crystal, space group, case, theory, volume [Å³ per atom], measured
AgCuSb2, Amm2, -, PET-OMat-S (machine-learned potential), 24.1, -
GeLa3PTe2Y, Pm, -, r2SCAN, 30.6, -
Hg3S3SeZn, R3m, -, Stillinger-Weber (force field), 24.3, -
NbW, Cmm2, -, PET-OMat-S (machine-learned potential), 17.1, -
B2O6PbSn, R-3, -, PET-OMAD-S (machine-learned potential), 12.1, -
CdZn3S3Se, R3m, -, PBEsol, 21.3, -
Bi2O4Sr, C2/m, -, r2SCAN+D3(BJ), 17.9, -
LiTe2V, P6_3/mmc, under biaxial strain of -1% in the (0001) plane, MS2, 20.7, -
AcCuO6S, P312, -, r2SCAN+rVV10, 12.1, -
RhTi, Cmcm, -, HSEsol, 14.2, RhTi (P4/mmm): volume 14.60 Å³/atom (diffraction)
ordered Mg0.75Zn0.25O, Pm-3m, under an applied pressure of 20 GPa, SCAN+rVV10, 8.5, -
B5P3AsSb, R3m, -, r2SCAN, 13.3, -
Ca2Pd, I4/mmm, -, TM, 27.7, -
CdSe3TeZn3, P3m1, -, Stillinger-Weber (force field), 25.2, -
BiIn2Ni3, P-6m2, -, SevenNet-0 (machine-learned potential), 18.4, -
MoO8V2, Cmm2, -, LDA, 12.3, volume 13.18 Å³/atom (diffraction)
VZnAl2, I-4m2, -, LAK, 14.5, -
GePSbZn, Cc, -, CAM-B3LYP, 24.0, -
BGaTi3, Cmcm, -, HSE12, 14.6, -
Ni2P2Zr, I4/mmm, -, BEEF-vdW, 13.2, -
TlGeP, P3m1, -, HSE06, 25.9, -
Al2SeTe4, I4/m, -, PET-OMAD-S (machine-learned potential), 29.1, -
C2NbV, Pmm2, -, r2SCAN+rVV10, 10.4, -
ordered GaAs0.25Sb0.75, Pmm2, -, optB88-vdW, 28.3, -